First-principles data

| compound | space group | case | functional | remark | result | measured |
|---|---|---|---|---|---|---|
| CrIr5 | Cmmm | substitutional manganese on the chromium site, site fraction 1/6 | HSE06 | - | mean density of states in a window of roughly ±0.4 eV centred on E_F 0.593 states/eV per atom; degree of spin polarisation around E_F 18.56 %; net spin magnetic moment per cell 8.185 μ_B; maximum atom-resolved spin moment 4.056 μ_B | - |
| La3Cu4P4O2 | I4/mmm | (101) surface, 3.9 Å film | HSE06 | - | calculated E_gap 0.00 eV | - |
| In3Te2 | R-3m | (11-20) surface, 6.5 Å film | vdW-DF3-opt1 | doubtful: it includes the strain energy of another functional's geometry | surface energy 0.41 J m-2 | - |
| Au3In2Sb | Cmcm | - | MGGAC | - | mean density of states in a window of roughly ±0.4 eV centred on E_F 0.334 states/eV per atom | - |
| TaIr | Pmma | W substituting for Ir (site 1 of 2), 1 in 12 | MS-PBEl | - | mean density of states in a window of roughly ±0.4 eV centred on E_F 0.756 states/eV per atom | - |
| AgPd4 | R-3m | (10-11) surface, 4.8 Å thick layer | PBEsol | doubtful | mean density of states in a window of roughly ±0.2 eV centred on E_F 1.679 states/eV per atom | - |
| Ba2HfZr2O8 | C2/m | - | OFR2 | - | E_f -3.42 eV per atom | - |
| V (vanadium) | Fd-3m | - | PBEsol | - | volume 13.3 Å3/atom | V (Im-3m): volume 13.86 Å³/atom (diffraction) |
| GaNiPdTi | F-43m | - | r2SCAN | - | mean density of states in a window of roughly ±0.2 eV centred on E_F 0.790 states/eV per atom; mean Fermi velocity ⟨v_F⟩ 3.021 10⁵ m/s | - |
| GaB2N3 | Amm2 | - | RPA@r2SCAN | - | E_f -0.84 eV per atom | - |
| Ba6Ga5N | R-3c | neutral oxygen interstitial defect, supercell size: 24 atoms | HSE06 | doubtful: the average over energy may be far from the value at the Fermi level itself, and can even change the other way | mean density of states in a window of roughly ±0.4 eV centred on E_F 0.308 states/eV per atom | - |
| CrPd8 | I4/mmm | (100) surface, 4.1 Å thick layer | PBEsol | not the ground state | WF 4.77 eV | - |